Calculated properties

r2SCAN run on Li3MnN2 (Ibam) finished: magnetic moment per atom = 0.7 Bohr magnetons per atom
HSE06 run on SnBa5Br6 (#12) finished: calculated lowest direct bandgap = 0.73 eV
r2SCAN run on AlNi4Mn2Si (#166) finished: D_calc = 7.12 g/cm³, signed distance to the hull of all other phases (positive above) = 34 meV atom⁻¹, cohesive energy = 4.64 eV per atom, DOS at the Fermi level = 0.54 per eV per atom
r2SCAN run on Be20ReB2 (#227) finished: magnetic moment per atom = 0.0 Bohr magnetons per atom
r2SCAN+D4 run on LiH2PO4·H2O (#5) finished: magnetic moment per atom = 0.0 Bohr magnetons per atom
r2SCAN run on RuLuO4 (#18) finished: magnetic moment per atom = 0.0 Bohr magnetons per atom
HSE06 run on Al2Be2CaP4 (#164) finished: calculated energy band gap = 0.7 eV
r2SCAN+rVV10 run on Re2MoSe4 (#2) finished: E_f = -0.6 eV per atom
HSEsol run on AuPd2CsSe4 (#65) finished: magnetic moment per atom = 0.0 Bohr magnetons per atom
r2SCAN run on Sc3CoPd2Al3 (P-62m) finished: rigidity modulus = 41 GPa, modulus of elasticity in tension = 110 GPa
r2SCAN+U run on MnLiNaO3 (#12) finished: D_calc = 3.95 g/cm³, signed distance to the hull of all other phases (positive above) = 15 meV atom⁻¹
r2SCANh run on AlMgPSe (#31) finished: atomic volume = 23 Å^3/atom
HSE06+D3 run on PdCl2 (palladium(II) chloride) (#12) finished: atomic volume = 23 Å^3/atom; vs lab value: PdCl2 (Pnnm): volume 23.33 Å³/atom (diffraction)
HSE06 run on NaF (sodium fluoride) (#160) finished: magnetic moment per atom = 0.0 Bohr magnetons per atom
a study of an altermagnet's splitting in HSE06 (with r2SCAN+U+rVV10's k-mesh correction) run on MgMnBrCl3 (Cc) finished: HSE06 mean altermagnetic band splitting = 0.072 eV
HSE06 run on Cs3Bi (cesium bismuthide) (#225) finished: magnetic moment per atom = 0.0 Bohr magnetons per atom